Simulation summary

[PBEsol] VGaC2 in P63mc, no. 186: atomic volume = 11.9 A^3/atom
[r2SCAN] Y3GeN3O2 in Fmm2, no. 42: atomic volume = 12.6 A^3/atom
[LDA] moissanite-6H (carborundum), P63mc starting geometry (form 1): atomic volume = 10.1 A^3/atom; vs experimental value: volume = 10.36 Å³/atom (6-layer polytype, diffraction)
[r2SCAN] Sn3CuZr5 in P63/mcm, no. 193, uniaxial strain ε = +3% along [0001]: atomic volume = 21.5 A^3/atom